Calculated properties

At the DFT-r2SCAN level, KSH in P21/m shows a density of 1.73 g/cm³, an energy above competing phases of -170 meV/atom and a cohesive energy of 2.96 eV/atom. Experiment gives KSH (rhombohedral, R-3m) a density of 1.69 g/cm³ (directly measured, not from X-rays).
According to r2SCAN+rVV10, CoNi3NaO8 in P-3m1 has a formation energy of -1.20 eV/atom.
At the r2SCANh level, SnRb4O4 in P-1 shows a volume of 22.4 Å³/atom. Measurements on it find a volume of 22.45 Å³/atom (293 K, diffraction).
According to PBE+U, NiMn(PO4)F in C2/c has a density of 3.87 g/cm³.
According to r2SCAN+rVV10, HgK2Br4 in Fd-3m has a shear modulus of 3.5 GPa and a Young's modulus of 9.8 GPa.
At the DFT-r2SCAN level, BaZrAs2O8 in P-3m1 shows a magnetic moment of 0.00 μB/atom.
At the DFT-HSE06 level, Fe3MnSm4O12 in P21/c (remark: 4f moments left out) shows a magnetic moment of 0.00 μB/atom.
According to PBEsol, Reuss's bound at 300 K, K2O2 in Cmce has a Reuss bulk modulus at 300 K by PBEsol of 31 GPa.
According to r2SCAN+U, CrMn2BrCl5 in Pmn21 has a volume of 23.9 Å³/atom.
According to r2SCAN linear response, Monte Carlo, Cr4PdCuS8 in F-43m has a Curie temperature by linear response of 419 K.
At the DFT-r2SCAN level, ε-Al8Fe5 shows a density of 4.81 g/cm³, a cohesive energy of 4.21 eV/atom and a states at Fermi level of 0.39 per eV per atom.
At the DFT-r2SCAN level, Ti2RaAs2O in P4/mmm shows a largest atomic moment of 0.45 μB, a magnetisation of 0.00 T, a size of the spin polarisation at Fermi level of 0.0 % and a lead of parallel spins over the best other order of -26 meV per magnetic atom.